{"compound": "fluorite-type MgF2", "space_group": "Fm-3m", "system": "at 8 GPa", "measured": "MgF2 (P42/mnm) at ambient pressure: volume = 10.87 Å³/atom (diffraction)", "method": "r2SCAN meta-GGA", "cell volume per atom [Å³/atom]": 9.4}
{"compound": "mercury zinc sulfide (HgZnS2)", "space_group": "No. 156", "system": "+0.8% (0001) biaxial strain", "method": "DFT-LDA", "(0001) out-of-plane strain [%]": -0.648}
{"compound": "TaNb2N3", "space_group": "Amm2", "system": "+1% uniaxial strain along [100]", "method": "MACE-MPA-0 (machine-learned potential)", "cell volume per atom [Å³/atom]": 10.9}
{"compound": "intermetallic Fe2CoNi", "space_group": "No. 99", "system": "+0.75% uniaxial strain parallel to [100]", "method": "GGA-PBEsol", "density of electronic states g(E) within roughly 0.4 eV on either side of the Fermi level [states/eV per atom]": 1.080, "near-EF spin polarization [%]": -30.13, "largest atomic spin magnetic moment [μ_B]": 2.595, "uniaxial normal stress (compression negative) [GPa]": 0.938}
{"compound": "RbAu5", "space_group": "P6/mmm", "measured": "volume = 21.30 Å³/atom (diffraction)", "method": "r2SCAN meta-GGA", "cell volume per atom [Å³/atom]": 22.0}
{"compound": "SiC", "space_group": "P-6m2", "measured": "SiC (α (mainly 6H), P63mc): density = 3216 kg/m³ (ceramic, hot-pressed, Al-based sintering aid)", "method": "GGA-PBE", "ρ [g/cm³]": 3.649, "average nearest-neighbor distance [Å]": 2.094, "unit-cell parameter a [Å]": 2.861, "c [Å]": 2.574, "shortest interatomic distance involving Si [Å]": 2.094}
{"compound": "cadmium nickel bromide (CdNi2Br6)", "system": "2D form, uniaxially strained in-plane by -1%, normal to a shortest lattice vector", "method": "DFT-LDA", "valence band maximum below the vacuum level [eV]": 5.99}
{"compound": "LiAgH2", "space_group": "Pmn21", "method": "GGA-PBE", "ρ [g/cm³]": 4.541, "average nearest-neighbor distance [Å]": 1.864, "unit-cell parameter a [Å]": 3.157, "b lattice parameter [Å]": 5.367, "c [Å]": 5.042, "mean first-shell distance at the H site [Å]": 1.873}
{"compound": "CoGePdSi", "space_group": "No. 25", "method": "WC", "average vF [10⁵ m/s]": 3.506}
{"compound": "In8SSe5Te2", "system": "2D form, uniaxially strained in-plane by -3%, normal to a shortest lattice vector", "method": "HSE06@PBE", "calculated band gap Eg [eV]": 2.42}
{"compound": "MoSTe", "system": "2D form, uniaxial strain of -2% parallel to the shortest primitive vector", "method": "GGA-PBE", "remark": "doubtful", "valence band maximum below the vacuum level [eV]": 5.87}
{"compound": "LaTe2I2", "system": "sheet", "method": "HSE06@PBE", "calculated minimum vertical band gap [eV]": 1.871}
{"compound": "In2MgO6Si", "space_group": "No. 187", "method": "MACE-MPA-0 (machine-learned potential)", "elastic constant C11 [GPa]": 184.2, "elastic constant C12 [GPa]": 184.2, "elastic constant C13 [GPa]": 102.5, "elastic constant C33 [GPa]": 145.8, "elastic constant C44 [GPa]": 73.06}
{"compound": "indium gallium nitride (InGaN2)", "space_group": "No. 8", "system": "-4.5% uniaxial strain parallel to [001]", "method": "GFN1-xTB (tight binding)", "cell volume per atom [Å³/atom]": 14.6}
{"compound": "sodium lead oxide (Na4PbO4)", "space_group": "No. 2", "system": "using the Na4SnO4 cell parameters", "method": "PBE0@PBE", "calculated minimum vertical band gap [eV]": 3.580}
{"compound": "FeNiB2", "space_group": "Cm", "method": "GGA-PBEsol", "net magnetization [Bohr magnetons per atom]": 0.01}
{"compound": "potassium titanium tantalum oxide (KTi2TaO6)", "space_group": "No. 99", "system": "under 5 GPa pressure", "method": "HSE03", "remark": "not the ground state", "calculated band gap Eg [eV]": 0.00}
{"compound": "Hf2O8SiW", "space_group": "No. 156", "method": "rev-vdW-DF2", "formation enthalpy [eV per atom]": -2.67}
{"compound": "antiperovskite ClLi3O", "system": "+0.75% (111) biaxial strain", "method": "GGA-PBE", "cell volume per atom [Å³/atom]": 12.1}
{"compound": "ZrSiO4", "space_group": "P21212", "measured": "ZrSiO4 (amorphous): band gap = 6.0 eV", "method": "r²SCAN+rVV10", "calculated band gap Eg [eV]": 3.63}
{"compound": "vanadium tantalum oxide (VTaO4)", "space_group": "No. 36", "method": "GGA-PBE", "remark": "doubtful", "reciprocal of the direction-averaged inverse hole effective mass [m_e]": 3.082}
{"compound": "BiCs2Mg2Sb", "space_group": "No. 99", "method": "PET-OMat-S (machine-learned potential)", "formation enthalpy [eV per atom]": -0.53}
{"compound": "Co3GeRuSi3", "space_group": "No. 146", "system": "-1.5% (0001) biaxial strain", "method": "GGA-PBEsol", "density of electronic states g(E) within roughly 0.2 eV on either side of the Fermi level [states/eV per atom]": 0.593, "near-EF spin polarization [%]": -30.94, "largest atomic spin magnetic moment [μ_B]": 0.275}
{"compound": "O4SZn", "space_group": "No. 216", "system": "under 4.5 GPa pressure", "measured": "O4SZn (Pnma) at ambient pressure: density = 3.8 g/cm³", "method": "GGA-PBEsol", "unit-cell parameter a [Å]": 7.657, "ρ [g/cm³]": 2.389, "average nearest-neighbor distance [Å]": 1.523, "min. O–1NN distance [Å]": 1.456, "d_max from O to its first coordination shell [Å]": 1.456, "volume change [%]": -4.962}
{"compound": "AsLi2O6Ta", "space_group": "No. 83", "method": "MACE-MPA-0 (machine-learned potential)", "bulk modulus B [GPa]": 152}
{"compound": "niobium tungsten molybdenum sulfide (Nb2WMoS8)", "space_group": "No. 25", "system": "+3% uniaxial deformation along [100], cell otherwise fixed", "method": "GFN1-xTB (tight binding)", "remark": "doubtful: this method may have relaxed the cell to another structure than the given one", "density of electronic states g(E) within roughly 0.4 eV on either side of the Fermi level [states/eV per atom]": 0.583, "E(ε) − E(0) [meV per atom]": 6.188, "uniaxial normal stress (compression negative) [GPa]": 3.566}
{"compound": "PbGeCTe", "system": "sheet, -1% biaxial strain in its plane", "method": "GGA-PBE", "E(ε) − E(0) [meV per atom]": 3.700, "average in-plane stress (tensile positive) [N/m]": -2.474}
{"compound": "lead bismuth telluride (PbBi2Te4)", "system": "2D form", "method": "HSE06@PBE", "electron affinity [eV]": 4.16}
{"compound": "Ge2Ni3PdSi2", "space_group": "No. 6", "method": "PBE+rVV10L", "formation enthalpy [eV per atom]": -0.41}
{"compound": "lanthanum scandium iron oxide (La2ScFeO6)", "space_group": "No. 148", "system": "under 10 GPa pressure", "method": "r2SCAN meta-GGA", "remark": "doubtful: the run may have ended in a false, metastable or unconverged electronic or spin state", "unit-cell parameter a [Å]": 5.518, "c [Å]": 13.12, "ρ [g/cm³]": 6.832, "average nearest-neighbor distance [Å]": 2.012, "min. La–1NN distance [Å]": 2.403, "d_max from La to its first coordination shell [Å]": 2.770}
{"compound": "Ge2Sc2Te5", "space_group": "No. 164", "method": "HSE06 hybrid DFT", "calculated band gap Eg [eV]": 1.02}
{"compound": "strontium titanium oxide (SrTiO3)", "space_group": "No. 74", "measured": "SrTiO3 (Pm-3m): volume = 11.91 Å³/atom (diffraction)", "method": "MACE-MPA-0 (machine-learned potential)", "cell volume per atom [Å³/atom]": 12.2}